Formula; Symmetry; Case; Functional; ΔHf [eV per atom]; lab value
K2Na4Sr12O15; P-3m1; -; r²SCAN+rVV10; -2.54; -
rutile GeO2; P4_2/mnm; -; r²SCAN; -1.81; formation enthalpy -580.1 kJ/mol, or -2.004 eV/atom (298.15 K)
Re23OsAl24Si24H; P1; non-spin-polarized; r²SCAN; -0.44; -
Sr2Zr3N5; R-3m; -; r²SCAN; -1.65; -
ScTi15O32; I-4m2; -; r²SCAN; -3.30; -
Ti4Ge2C3; P-3m1; -; r²SCAN; -0.76; -
KBiO3; R-3; -; r²SCAN+rVV10; -1.34; -
Hf5Ru8In5; C2/m; -; r²SCAN; -0.51; -
KNaIn2F6; Pc; -; r²SCAN+rVV10; -2.75; -
TaNb8C3P5SBr; P3m1; -; r²SCAN+D4; -0.99; -
ordered Ni2Ge0.5Si0.5; P-6m2; -; r²SCAN; -0.34; -
BaLa2Mn2O7; I4/mmm; -; r²SCAN; -3.00; -
Sr3TiO5; P4/ncc; -; r²SCAN; -3.22; -
CoPt2; P6_3/mmc; -; r²SCAN; -0.08; -
LiAgAlBS4; I-4; -; r²SCAN; -0.88; -
La4Pt9Ga24; C2/m; -; r²SCAN; -0.78; -
Co2NiGe6; Immm; -; r²SCAN; -0.06; -
Y3BiO7; Pnma; -; r²SCAN; -2.95; -
Zn15Sn8GeSi8P32; P-4; -; r²SCANh; -0.30; -
ordered Zr2.5Ti0.5N2; Cm; -; r²SCAN; -1.59; -
Ag14RhI3F12; C2/m; -; r²SCAN; -0.95; -
MnIrAl2; I4/mmm; -; r²SCAN; -0.72; -
Hg2SO3F4; P2_1/c; -; HSE06+D3; -1.40; -
Fe8Co16Sn7B; Fm-3m; -; r²SCAN; -0.01; -